Calculated properties

GeWO5 (Amm2)
functional: PET-OMat-S (machine-learned potential)
volume per atom: 13 Å3/atom

Pb2GeSSe2 (Immm)
functional: MACE-MPA-0 (machine-learned potential)
volume per atom: 27 Å3/atom

C54 TiSi2
functional: PET-OMat-S (machine-learned potential)
volume per atom: 14 Å3/atom
measured: volume 14.14 Å³/atom (diffraction)

GeSi7 (P-43m), under biaxial strain of -1.5% in the (001) plane
functional: DFT-LDA
volume per atom: 20 Å3/atom

CuPt-ordered Ga2PAs (R3m)
functional: WC
volume per atom: 22 Å3/atom

geikielite (MgTiO3)
functional: DFT-LDA
volume per atom: 10 Å3/atom
measured: volume 10.26 Å³/atom (diffraction)

Fe9PtNi2 (P4/mmm)
functional: PET-OMat-S (machine-learned potential)
volume per atom: 12 Å3/atom

strontium silver silicide (SrAg2Si2) (I4/mmm), under biaxial strain of +3% in the (001) plane
functional: r2SCAN meta-GGA
volume per atom: 21 Å3/atom
measured: unstrained SrAg2Si2 (I4/mmm): volume 20.11 Å³/atom (diffraction)

strontium palladium oxide (SrPdO2) (P4/mmm), under biaxial strain of +1% in the (100) plane
functional: PET-MAD-S 1.6 (machine-learned potential)
volume per atom: 14 Å3/atom

Nb2CAs MAX phase (P6_3/mmc), under biaxial strain of -2.4% in the (0001) plane
functional: PET-OMat-S (machine-learned potential)
volume per atom: 14 Å3/atom

zirconium tungsten vanadium oxide (Zr2WVO8) (Cmmm)
functional: SevenNet-l3i5 (machine-learned potential)
volume per atom: 12 Å3/atom

VO2(R)
functional: CHGNet 0.3.0 (machine-learned potential)
remark: doubtful: it relaxed to a cell whose proportions differ from the given one's by over 8%
volume per atom: 10 Å3/atom
measured: volume 9.77 Å³/atom (diffraction)